Eu3Ga4Ge6 (C2/m): calculated and measured properties

### Volume
| source | value | notes |
|---|---|---|
| lab | 22.04 Å³/atom | diffraction |
| r2SCAN | 21.82 Å³/atom | calculated |